According to r²SCAN, LaCoPoO6 (space group #149) (under biaxial strain of +3% in the (0001) plane) has a lattice constant a of 5.346 Å, a lattice constant c of 5.083 Å, a density of 6.637 g/cm³, a mean distance to the nearest neighbour of 2.000 Å, a shortest distance from La to its first shell of neighbours of 2.464 Å and a longest distance from La to its first shell of neighbours of 2.464 Å. According to PBEsol+D3(BJ), InAl2N3 (space group #156) (uniaxial strain ∥ [0001]: +3%) has a calculated band gap of 0.96 eV. According to PET-OMAD-S (machine-learned potential), Hf2Zr3NbN6 (space group #187) (remark: without LO-TO splitting) has a top optical phonon of 635 cm⁻¹. According to optB86b-vdW, ZrPd2Sn (space group #194) has a density of states within about 0.2 eV of the Fermi level of 0.644 states/eV per atom. At the GGA-PBEsol level, La3YSc4Sb4 (space group #107) shows a density of states within about 0.4 eV of the Fermi level of 1.168 states/eV per atom. At the HSE level, ordered Cs1.5Rb0.5S (space group #115) shows a calculated band gap of 2.80 eV. According to HSEsol, SrNi2Zn2 (space group #69) has a calculated band gap of 0.00 eV. According to r²SCAN, CdZnSnSe4 (space group #82) (under biaxial strain of -1% in the (001) plane) has an energy relative to the unstrained cell of 0.813 meV/atom and a mean in-plane stress, positive in tension of -0.481 GPa. According to SevenNet-l3i5 (machine-learned potential), ordered Sc0.2In0.6Al0.2N (space group #160) (uniaxial strain ∥ [1-100]: +1%) has a lowest optical phonon at the zone centre (negative if imaginary) of 53.29 cm⁻¹. According to GGA-PBEsol, CaScCu2Pb2 (space group #164) (under biaxial strain of +0.5% in the (0001) plane) has a volume of 21.5 Å³ per atom. According to MACE-MPA-0 (machine-learned potential), TiInSeS (space group R3m) has an elastic constant C44 of 9.03 GPa, a Poisson's ratio (Hill average) of 0.293, a longitudinal speed of sound in a polycrystal of 3.420 km/s, a transverse speed of sound in a polycrystal of 1.849 km/s and an elastic Debye temperature of 220.1 K. According to GW (G0W0 from r²SCAN), RbLi2BiBr3Cl3 (space group #1) (under biaxial strain of -0.5% in the (100) plane) has a calculated smallest direct gap of 5.785 eV. According to GGA-PBEsol, ordered Cd0.25Hg0.25Zn0.5Te0.25Se0.75 (space group #8) has a volume of 26.6 Å³ per atom. At the r²SCAN level, La3BiSe3 (space group #12) shows a lowest optical phonon at the zone centre (negative if imaginary) of 27.83 cm⁻¹. According to r²SCAN, Ir2CuZn (space group P4mm) (-1.5% uniaxial strain along [100]) (remark: without LO-TO splitting) has a top optical phonon of 224 cm⁻¹. At the PET-OMat-S (machine-learned potential) level, FeGa2 (space group #47) shows an energy of formation of -0.19 eV per atom. At the GGA-PBEsol level, TaWGeSi3 (space group P4mm) (+0.8% biaxial strain in the (100) plane) shows a density of states within about 0.2 eV of the Fermi level of 0.236 states/eV per atom, an energy relative to the unstrained cell of 2.079 meV/atom and a mean in-plane stress, positive in tension of 2.998 GPa. At the r²SCAN level, Hf3Pd (space group #123) shows a volume of 19.9 Å³ per atom. Experimentally, Mn2CoAl (F-43m) has a saturation moment per atom of 0.487 μB (inverse Heusler, arc-melted). According to PBEsol+SOC, Mn2CoAl (space group F-43m) (remark: doubtful: the result may owe much to the strain of another method's geometry) has a net moment of 1.77 μB per atom. In experiments on unstrained TaP (non-centrosymmetric body-centred tetragonal (NbAs type), I41md), the highest zone-centre phonon is 410.9 cm⁻¹ (single crystal, 300 K, polarized micro-Raman). At the r²SCAN level, tantalum monophosphide (TaP) (space group #109) (uniaxial strain ∥ [001]: -2.4%) (remark: without LO-TO splitting) shows a top optical phonon of 420 cm⁻¹. According to vdW-DF-cx, Ba2BiI (space group #166) has a mean electron mass of 0.18 electron masses. When Cu2HgSnSe4 (I-42m) is measured, the volume is 24.25 Å³/atom (diffraction). At the HSE12 level, stannite-type Cu2HgSnSe4 shows a volume of 24.8 Å³ per atom. According to PET-OMat-S (machine-learned potential), CuCoS2 (space group P21/m) has an energy of formation of -0.31 eV per atom. At the TM level, CdHg2Te3 (space group P3m1) shows a volume of 34.7 Å³ per atom. At the DFT-LDA level, AuInAg2 (space group #99) (remark: doubtful) shows a mean Fermi velocity of 10.43 10⁵ m/s. At the PET-OMat-S (machine-learned potential) level, Ba2CrSbO6 (space group #225) shows a bulk modulus of 139 GPa. At the TASK level, AgScGeO4 (space group I-4) shows a hole mass (harmonic mean over directions) of 4.424 m_e. At the optB88-vdW level, CuPtAl2 (space group #47) (in the unit cell of IrPtAl2) shows a calculated band gap of 0.00 eV. According to rMS-RPBEl, magnesium silicon arsenide (MgSiAs2) (space group #33) has a hole mass (harmonic mean over directions) of 0.336 m_e. When unstrained LaNbO4 (C2/c) is measured, the refractive index is 2.2 (at 589 nm, greatest principal value). According to r²SCAN, fergusonite LaNbO4 (space group C2/c) (+2.4% biaxial strain in the (001) plane) has a lowest optical phonon at the zone centre (negative if imaginary) of 83.99 cm⁻¹, a mean electronic relative permittivity of 4.294 and a long-wavelength refractive index (mean over directions) of 2.072. At the r²SCAN+D4 level, Ba2AuO2I (space group #166) shows a mean electronic relative permittivity of 3.813, a long-wavelength refractive index (mean over directions) of 1.953 and a birefringence (extraordinary less ordinary index) of 0.045. According to r²SCAN+SOC, Zr2N (space group #141) has a density of states within about 0.2 eV of the Fermi level of 0.401 states/eV per atom.